At the PBEsol+D3 level, MgO [Fm-3m] (+2% uniaxial strain along [111]) shows an electron band mass of 0.32 mₑ.
According to SevenNet-0 (machine-learned potential), orthorhombic Ba3ZrNb2O9 [Cmmm, #65] has a cell volume per atom of 14.7 A^3/atom.
At the PBE+U level, rhombohedral BeZnS2 [R3m, #160] ((0001) biaxial strain, ε = +1%) shows an electron band mass of 0.42 mₑ.
At the DFT (PBEsol) level, Mo3Ru6Ni [P3m1] (+1.5% uniaxial strain along [1-100]) shows an electronic density of states near the Fermi level (within about 0.2 eV) of 1.055 states/eV per atom, a ΔE vs. the undeformed cell of 2.572 meV/atom and a σ (uniaxial, tension positive) of 4.358 GPa.
According to DFT (PBEsol), cubic NaSr2O6Cl [Fm-3m, #225] has an electron band mass of 0.55 mₑ.
At the r2SCAN meta-GGA level, monoclinic YNbO4 (yttrium niobate) [P2_1, #4] (remark: doubtful: it includes the strain energy of another functional's geometry) shows a formation enthalpy of -3.36 eV/atom.
According to DFT (PBEsol), stannite Cu2CdSnSe4 [I-42m] has a cell volume per atom of 24.1 A^3/atom. In the lab, it shows a volume of 24.26 Å³/atom (diffraction).
According to DFT (PBEsol), LiNbO3-type lithium tantalate (under uniaxial strain of +0.5% in the [11-20] direction) has a cell volume per atom of 10.6 A^3/atom. Measurements on unstrained LiTaO3 (R3c) find a volume of 10.56 Å³/atom (diffraction).